According to rev-vdW-DF2, BAl3Sb2As2 in Cmm2 (remark: doubtful: it includes the strain energy of another functional's geometry) has a ΔH_f of -0.1 eV atom⁻¹. At the GGA-PBEsol level, Mn3Ga in P6_3/mmc shows a density of states N(E) averaged over approximately E_F ± 0.2 eV of 1.504 states/eV per atom, a spin polarization ratio near the Fermi energy of 62.68 %, a largest local magnetic moment (spin contribution) of 1.039 μ_B, a magneto-crystalline anisotropy energy per atom (positive values indicate an easy axis) of -0.158 meV per atom, a magnetocrystalline anisotropy constant K (K > 0 for an easy axis) of -2.229 MJ/m³ and an atomic orbital magnetic moment (most magnetic element) of 0.001 μ_B. In experiments on Mn3Ga (D0_22, I4/mmm), the magnetic anisotropy constant is 1 MJ/m³ (298 K). In experiments on Mn3Ga (I4/mmm), the ordered moment is 3 μB (powder, for Mn, neutron diffraction). According to GGA-PBEsol, TiCo4Ge3 in I4/mmm has a density of states N(E) averaged over approximately E_F ± 0.2 eV of 0.911 states/eV per atom, a spin polarization ratio near the Fermi energy of -47.35 %, a polycrystalline shear modulus in the Voigt-Reuss-Hill approximation of 30.19 GPa, a VRH-averaged elastic modulus E of 85.85 GPa, an elastic constant C11 of 267.2 GPa and an elastic constant C12 of 119.5 GPa. At the GGA-PBEsol level, Mg3SnSe2Te2 in R3m (under biaxial strain of +2.4% in the (11-20) plane) shows a V/N of 25 Å^3/atom. At the HSE level, MgTi2O4 in Cmcm shows a calculated bandgap of 0.0 eV. At the r²SCAN level, AuNiF6 in P-3 shows a density of states N(E) averaged over approximately E_F ± 0.4 eV of 0.228 states/eV per atom, a spin polarization ratio near the Fermi energy of -56.77 % and a largest local magnetic moment (spin contribution) of 1.640 μ_B. At the GGA-PBEsol level, KNaTa2O6 in Amm2 (under biaxial strain of +4.5% in the (001) plane) shows a V/N of 13 Å^3/atom. According to SCAN, CaSn2Se3 in Immm has an electron effective mass m* of 0.17 mₑ. At the MS-PBEl level, Ta4AuC2Sb in P-6m2 (remark: doubtful: it includes the strain energy of another functional's geometry) shows a ΔH_f of -0.4 eV atom⁻¹. At the DFT-LDA level, Se in P-1 (P = 1 GPa) shows a V/N of 26 Å^3/atom. Experiment gives Se (P21/c) at ambient pressure a volume of 30.28 Å³/atom (diffraction). According to HSE, Rb2CaMgSb2 in P-4m2 (-0.5% strain applied along the [001] axis) has a calculated bandgap of 1.8 eV. According to GGA-PBEsol, SrSiTaVO8 in P3 has a mass density of 4.750 g/cm³, a ⟨d_NN⟩ of 1.804 angstrom, an a-axis lattice constant of 5.427 angstrom, a c of 6.518 angstrom and an avg. NN distance at the Ta site (4 neighbors) of 1.823 angstrom. According to HSE06+D3, InSH in Pm (-1% strain applied along the [001] axis) has a calculated minimum direct band gap of 2.688 eV, a directionally averaged hole effective mass (harmonic mean) of 2.590 mₑ, a strain energy of 0.439 meV per atom and a uniaxial stress σ (positive in tension) of -0.565 GPa. At the GGA-PBEsol level, Mg3Nb6O11 in P-3m1 (under biaxial strain of -0.75% in the (10-10) plane) shows a strain energy of 1.622 meV per atom and an average in-plane stress (tensile positive) of -2.674 GPa. According to GGA-PBEsol, HfPdAu6 in C2/m (C2/m atomic arrangement with 50% mixed pairs) has a V/N of 17 Å^3/atom. At the r²SCAN-L level, Nb2C in Pnnm shows a density of states N(E) averaged over approximately E_F ± 0.2 eV of 0.427 states/eV per atom. According to r²SCAN, ScMnGe in P4/nmm has a B_0 of 92 GPa. According to MACE-MPA-0 (machine-learned potential), ZrPtO4 in I4_1md has an elastic constant C44 of 64.64 GPa, a VRH Poisson's ratio of 0.361, a speed of sound (longitudinal, polycrystalline) of 5.849 km/s, a v_t (polycrystal) of 2.727 km/s and a θ_D from elastic constants of 395.7 K. According to rSCAN, VNi2Si3 in Ibam has a density of states N(E) averaged over approximately E_F ± 0.4 eV of 0.488 states/eV per atom. At the GGA-PBEsol level, RhBO3 in R-3c shows a polycrystalline shear modulus in the Voigt-Reuss-Hill approximation of 115.3 GPa, a VRH-averaged elastic modulus E of 297.2 GPa, an elastic constant C11 of 469.8 GPa, an elastic constant C12 of 181.3 GPa and an elastic constant C13 of 169.5 GPa. At the GGA-PBEsol level, VWO4 in Pmn2_1 shows an a-axis lattice constant of 2.790 angstrom, a cell parameter along the b axis of 9.719 angstrom, a c of 4.939 angstrom, a mass density of 7.408 g/cm³ and a ⟨d_NN⟩ of 1.926 angstrom. According to AM05, BaIn6Si2 in P4/mmm (remark: doubtful: it includes the strain energy of another functional's geometry) has a ΔH_f of -0.1 eV atom⁻¹. According to PET-OMat-S (machine-learned potential), CoAg2Sn4 in C2/m (on the lattice of PdAg2Sn4) has a polycrystalline shear modulus in the Voigt-Reuss-Hill approximation of 21.67 GPa, a VRH-averaged elastic modulus E of 56.21 GPa, a VRH Poisson's ratio of 0.297, a speed of sound (longitudinal, polycrystalline) of 3.129 km/s, a v_t (polycrystal) of 1.683 km/s and a θ_D from elastic constants of 196.0 K. According to r²SCAN, PtPdNiSi3 in Pm has a ΔH_f of -0.5 eV atom⁻¹. According to PET-OMat-S (machine-learned potential), VPt2Ge in I4/mmm (remark: not the ground state) has a ΔH_f of -0.3 eV atom⁻¹. At the WC level, Y3GaO in Pm-3m shows a ΔH_f of -1.5 eV atom⁻¹. At the GGA-PBEsol level, VCoGe2 in P4/nmm (under biaxial strain of -0.5% in the (001) plane) shows a calculated bandgap of 0.0 eV. At the r²SCAN level, CaAgSe2 in P4/mmm shows a V/N of 24 Å^3/atom. At the r²SCAN level, Rh2O3(II)-type Fe2O3 ((100) in-plane biaxial strain of -2.25%, no out-of-plane cell relaxation) shows a net magnetic moment μ of 2.0 Bohr magnetons per atom. Experimentally, unstrained Fe2O3 (γ) has a saturation moment per atom of 0.46 μB (0 K). According to HSE06+D3, CS2 in Cmce has an a-axis lattice constant of 6.636 angstrom, a cell parameter along the b axis of 5.601 angstrom, a c of 9.527 angstrom, a mass density of 1.428 g/cm³, a ⟨d_NN⟩ of 1.542 angstrom and a shortest C–X distance (X in the first shell) of 1.542 angstrom. In experiments on it, a = 6.344, b = 5.524, c = 8.997 Å (single crystal, 143 K, single-crystal X-ray diffraction, on the paper's own axes) and the density is 1.554 g/cm³. At the r²SCAN level, Mg2Cd3ZnO6 in P2/m shows a V/N of 12 Å^3/atom. At the GGA-PBEsol level, Ga2AlAs3 in C222 shows a B_0 of 70 GPa.